First-principles data

compound, symmetry, case, theory, result, observed
titanium nitride bromide, "R-3m, no. 166", -3% [11-20] uniaxial strain, DD-RSH-CAM, computed E_g^dir 2.715 eV, -
CoMnZrGe, "F-43m, no. 216", ε_biax = -3% in the (001) plane, HSE06, computed E_g^dir 1.393 eV; E(ε) − E(0) 32.26 meV per atom; average in-plane stress (tensile positive) -13.30 GPa, -
β-cristobalite silica, "I-42d, no. 122", ε_biax = +3% in the (110) plane, GW (G0W0 from PBE), computed E_g^dir 8.668 eV, "unstrained SiO2 (P42/mnm): optical gap 8.75 eV (single crystal, 290 K, optical absorption threshold)"
Pt2NaS3, "R-3m, no. 166", -, evGW0@r2SCAN, computed E_g^dir 2.095 eV, -
AgAu2TeSe3I, Cm, -1.5% uniaxial strain along [001], r²SCAN, computed E_g^dir 0.961 eV, -
Rb2NaKSe2, "P4mm, no. 99", -, r2SCAN0, computed E_g^dir 3.238 eV; median energy of optical excitations 6.970 eV, -
Zn2CdS2Se, "Cmc2_1, no. 36", -, M06, computed E_g^dir 3.170 eV, -
calcium oxide, "P6_3/mmc, no. 194", -, B1WC, computed E_g^dir 4.934 eV, "CaO (Fm-3m): smallest direct gap 7.08 eV (assigned to Γ though others put the least direct gap at X, at an unstated temperature)"
8H-zinc sulfide, -, ε_biax = -0.8% in the (11-20) plane, DD-RSH-CAM, computed E_g^dir 4.096 eV, "unstrained ZnS (8H, P63mc): band gap 3.83 eV"
ZnMg2O3, "Immm, no. 71", -, DSH, computed E_g^dir 6.726 eV, -
CdCu2GeS2Se2, "Fmm2, no. 42", -, HSE06, computed E_g^dir 1.259 eV, -
In2Ga2AlP5, I-4m2, on the lattice of In2Ga2AlAs5, SCAN0, computed E_g^dir 2.246 eV, -
Ba2ZnO2Br2, C2/m, on the lattice of Sr2ZnO2Br2, DD-RSH-CAM, computed E_g^dir 7.031 eV, -
AlInSb2, "P-4m2, no. 115", "(001) biaxial strain, ε_∥ = +2%, ε_⊥ = 0", HSE06, computed E_g^dir 0.887 eV, -
Al2In2PSb3, "P-4m2, no. 115", -, r²SCAN, computed E_g^dir 0.805 eV, -
GaInCu2Te4, "I-4, no. 82", external pressure of 8 GPa, GGA-PBEsol, computed E_g^dir 0.676 eV, "GaInCu2Te4 (alloy, I-42d): band gap 1.27 eV (film, optical absorption)"
BiMgBaH, "P3m1, no. 156", -, r²SCAN, computed E_g^dir 2.116 eV, -
In2GaF5, I4mm, "+2% uniaxial strain along [110], other dimensions held", r2SCAN+rVV10, computed E_g^dir 2.930 eV, -
NbBiBa2O6, "R-3, no. 148", ε_biax = +1% in the (0001) plane, HISS, computed E_g^dir 3.679 eV, "NbBiBa2O6 (double perovskite, R-3): smallest direct gap 3.24 eV (film, UV-vis transmission and reflection)"
ZnNaCl3, "R-3, no. 148", in the unit cell of NaMnCl3, HSE06, computed E_g^dir 5.453 eV, -
BaSnF4, P4/mmm, -, N12-SX, computed E_g^dir 5.522 eV, -
VCu2AuSe4, "P-42m, no. 111", in the unit cell of AgCu2VSe4, HSE06, computed E_g^dir 1.801 eV, -
barium thioaluminate, "I422, no. 97", -, LDA, computed E_g^dir 3.640 eV, "BaAl2S4 (cubic, Pa-3): band gap 4.1 eV"
Cs3RbLi2P2, Pm, -, DD-r2SCANH, computed E_g^dir 2.192 eV, -
InSbSe3, "Cmc2_1, no. 36", +3% [100] uniaxial strain, evGW@r2SCAN, computed E_g^dir 1.375 eV, unstrained InSbSe3 (Pnma): band gap 0.92 eV (optical measurement)
RbAu2AsSe4, I222, at 1.5 GPa, DD-RSH-CAM, computed E_g^dir 1.540 eV, -
ZnMgO2, "P4/mmm, no. 123", +3% [110] uniaxial strain, HSE06, computed E_g^dir 4.352 eV, "ZnMgO2 (alloy, P63mc): band gap 4.5 eV (film)"
SrGeSO6, "P312, no. 149", -, DSH, computed E_g^dir 7.851 eV, -
Zn5BeSSe5, "Pm, no. 6", -, GGA-PBEsol, computed E_g^dir 1.570 eV, -
AsNO, "I2_12_12_1, no. 24", -, HSE06, computed E_g^dir 4.619 eV, -
CaSr2BaO4, "Cmmm, no. 65", ε_biax = -1.6% in the (001) plane, LDA, computed E_g^dir 2.549 eV, -
FeSi-type RuSi, P213, +2.25% biaxial strain in the (001) plane, HSE12s, computed E_g^dir 0.760 eV, unstrained RuSi (P213): band gap 0.26 eV (electrical transport)